{"compound": "BaTi2Nb2O6", "space_group": "I4/mmm", "method": "r2SCAN meta-GGA", "magnetic moment per atom [Bohr magnetons per atom]": 0.00}
{"compound": "quadruple perovskite TmCu3Fe4O12", "space_group": "Im-3", "method": "r2SCAN meta-GGA", "remark": "4f moments left out", "magnetic moment per atom [Bohr magnetons per atom]": 0.70}
{"compound": "Y4PdCd", "space_group": "F-43m", "method": "r2SCAN meta-GGA", "magnetic moment per atom [Bohr magnetons per atom]": 0.00}
{"compound": "BaCaMgP2", "space_group": "Cmc21", "method": "HSE06 hybrid DFT", "magnetic moment per atom [Bohr magnetons per atom]": 0.00}
{"compound": "PtIn6Ge2O9", "space_group": "Fm-3m", "method": "r²SCAN+rVV10", "magnetic moment per atom [Bohr magnetons per atom]": 0.00}
{"compound": "NdMg4Ga2", "space_group": "Cmmm", "method": "r2SCAN meta-GGA", "remark": "4f moments left out", "magnetic moment per atom [Bohr magnetons per atom]": 0.00}
{"compound": "NiCoAs2S2", "space_group": "P21", "method": "r2SCAN meta-GGA", "magnetic moment per atom [Bohr magnetons per atom]": 0.17}
{"compound": "Zn2Al2S5", "space_group": "P21", "method": "r2SCAN meta-GGA", "magnetic moment per atom [Bohr magnetons per atom]": 0.00}
{"compound": "Hf2Sn", "space_group": "Pnma", "method": "r2SCAN meta-GGA", "magnetic moment per atom [Bohr magnetons per atom]": 0.00}
{"compound": "La4Fe3IrSi4", "space_group": "P-4m2", "method": "r2SCAN meta-GGA", "magnetic moment per atom [Bohr magnetons per atom]": 0.01}
{"compound": "LaNi5H7", "space_group": "Cmc21", "method": "r2SCAN meta-GGA", "remark": "the magnetic order is undecided", "magnetic moment per atom [Bohr magnetons per atom]": 0.06}
{"compound": "Y2Ge2O7", "space_group": "P43212", "method": "r²SCAN0", "magnetic moment per atom [Bohr magnetons per atom]": 0.00}
{"compound": "Na2ZnSnO4", "space_group": "P2/m", "method": "r2SCAN meta-GGA", "magnetic moment per atom [Bohr magnetons per atom]": 0.00}
{"compound": "Ca2Al3Ge", "space_group": "R-3m", "method": "r2SCAN meta-GGA", "magnetic moment per atom [Bohr magnetons per atom]": 0.00}
{"compound": "LiNbO3-type nickel titanate", "method": "r²SCAN+U", "magnetic moment per atom [Bohr magnetons per atom]": 0.00, "expt.": "NiTiO3 (R-3): saturation moment per atom 0.446 μB (in a saturating field, 1.5 K, pulsed-field magnetisation)"}
{"compound": "Cr2GeSeO8", "space_group": "Cmmm", "method": "r²SCAN+U", "magnetic moment per atom [Bohr magnetons per atom]": 0.00}
{"compound": "CuNbO3F", "space_group": "P-1", "method": "r²SCAN+U", "magnetic moment per atom [Bohr magnetons per atom]": 0.00}
{"compound": "Cd2Pd3O8", "space_group": "C2/m", "method": "r²SCAN+U", "magnetic moment per atom [Bohr magnetons per atom]": 0.00}
{"compound": "CsZn4P3", "space_group": "P4/mmm", "method": "r²SCAN+rVV10", "magnetic moment per atom [Bohr magnetons per atom]": 0.00}
{"compound": "TbSBr", "space_group": "P21/c", "method": "r²SCAN+rVV10", "remark": "4f moments left out", "magnetic moment per atom [Bohr magnetons per atom]": 0.00}
{"compound": "NaSi2N3", "space_group": "Cmc21", "method": "r2SCAN meta-GGA", "magnetic moment per atom [Bohr magnetons per atom]": 0.00}
{"compound": "BiScTe3", "space_group": "R3m", "method": "rev-vdW-DF2", "magnetic moment per atom [Bohr magnetons per atom]": 0.00}
{"compound": "Ti2In", "space_group": "I4/mmm", "method": "r2SCAN meta-GGA", "magnetic moment per atom [Bohr magnetons per atom]": 0.00}
{"compound": "YZr2Sn", "space_group": "Fm-3m", "method": "r2SCAN meta-GGA", "remark": "the magnetic order is undecided", "magnetic moment per atom [Bohr magnetons per atom]": 0.00}
{"compound": "La3AgGeS7", "space_group": "P63", "method": "r2SCAN meta-GGA", "magnetic moment per atom [Bohr magnetons per atom]": 0.00}
{"compound": "Be4Te3Se", "space_group": "P-43m", "method": "r²SCAN+rVV10", "magnetic moment per atom [Bohr magnetons per atom]": 0.00}
{"compound": "HfCrB4", "space_group": "P6/mmm", "method": "r2SCAN meta-GGA", "magnetic moment per atom [Bohr magnetons per atom]": 0.35}
{"compound": "TmBO3", "space_group": "Ama2", "method": "r²SCAN+rVV10", "remark": "4f moments left out", "magnetic moment per atom [Bohr magnetons per atom]": 0.00}
{"compound": "strontium tellurite", "space_group": "P21/c", "method": "HSE06 hybrid DFT", "magnetic moment per atom [Bohr magnetons per atom]": 0.00}
{"compound": "Tb6RhCd5", "space_group": "Immm", "method": "r2SCAN meta-GGA", "remark": "4f moments left out", "magnetic moment per atom [Bohr magnetons per atom]": 0.00}
{"compound": "Ba3LaTl4", "space_group": "P4/mmm", "method": "r2SCAN meta-GGA", "magnetic moment per atom [Bohr magnetons per atom]": 0.00}
{"compound": "rocksalt mercury sulfide", "space_group": "Fm-3m", "method": "r2SCAN meta-GGA", "magnetic moment per atom [Bohr magnetons per atom]": 0.00}